Simulation summary

| crystal | symmetry | system | functional | result | measured |
|---|---|---|---|---|---|
| ZrTiVO₆ | Pca2₁ | - | r2SCAN+U | computed least direct gap 1.11 eV | - |
| GaAl₂Te₄ | C2/m | - | a learned potential, on a structure that the potential relaxed and DFT didn't | volume by a learned potential, on a structure that it relaxed and DFT didn't 36.58 Å³ per atom; formation energy by a learned potential, on a structure that it relaxed and DFT didn't -0.317 eV per atom; energy above rivals by a learned potential, on a structure that it relaxed and DFT didn't 215 meV per atom | - |
| ZrCo₃Rh₄ | I4/mmm | - | r2SCAN | net magnetic moment 1.0 μB/atom | - |
| MnGa₂Si₃ | Cmmm | - | r2SCAN | largest atomic moment 3.58 μB; magnetisation 0.02 T; size of the spin polarisation at Fermi level 13 %; lead of parallel spins over the best other order -26 meV per magnetic atom | - |
| TiTa₅Mn₆C₂ | I4₁md | - | r2SCAN | formation energy -0.3 eV/atom | - |
| TlOsO3 | R-3 | - | r2SCAN | largest atomic moment 1.41 μB; magnetisation 0.39 T | - |
| arsenic(III) selenide | Pbcn | - | r2SCAN | volume 33 Å³/atom | As2Se3 (P21/c): volume = 25.62 Å³/atom (diffraction) |
| rocksalt nickel monoxide | - | - | r2SCAN | volume 9 Å³/atom | volume = 9.11 Å³/atom (diffraction) |
| Sr₂Hf₂S₇ | C2/m | - | r2SCAN+rVV10 | net magnetic moment 0.0 μB/atom | - |
| stannite-type copper magnesium tin sulfide | - | - | r2SCAN+rVV10 | bulk modulus 74 GPa | - |
| Cu₂VO₅ | P3̄m1 | - | r2SCAN | volume 11 Å³/atom | - |
| Ba₃Zn₃Bi₄ | C2/c | - | r2SCAN | volume 34 Å³/atom | - |
| KSr₂Ti₂OsO₉ | P2₁/m | - | r2SCAN+U | largest atomic moment 1.07 μB; magnetisation 0.00 T; lead of parallel spins over the best other order -261 meV per magnetic atom | - |
| seifertite (silicon(IV) oxide) | Pbcn | V_O[0] | r2SCAN with the RPA's correction | energy of a vacancy of the most electronegative element with the RPA's correction 7.01 eV | - |
| Mn₂RhCu₄ | Cmmm | - | r2SCAN | shear modulus 62 GPa; Young's modulus 163 GPa | - |
| Mg3RuO5 | Cmme | - | r2SCAN+U | largest atomic moment 1.22 μB; magnetisation 0.00 T; lead of parallel spins over the best other order -6 meV per magnetic atom | - |
| Al₆O₈(O₂) | C2/m | - | r2SCAN | volume 9 Å³/atom | - |
| Sn₂OS₃ | C2/m | - | r2SCAN+rVV10 | computed least direct gap 0.86 eV | - |
| KSrTiRuO6 | F-43m | - | r2SCANh | volume 12 Å³/atom | - |
| wurtzite aluminium antimonide | - | - | r2SCAN+rVV10 | volume 29 Å³/atom | AlSb (F-43m): volume = 28.86 Å³/atom (diffraction) |
| Al₄SiC₂ | P3m1 | - | r2SCAN | formation energy -0.1 eV/atom | - |
| MnP-type RhSb | - | - | r2SCAN | shear modulus 64 GPa; Young's modulus 167 GPa | - |
| NaLi₂Ti₃H₃F₁₈ | P1 | - | r2SCAN0 | computed band gap 8.0 eV | - |
| monocalcium silicate | R3̄ | - | r2SCAN | volume 11 Å³/atom | CaSiO3 (P-1): volume = 13.36 Å³/atom (diffraction) |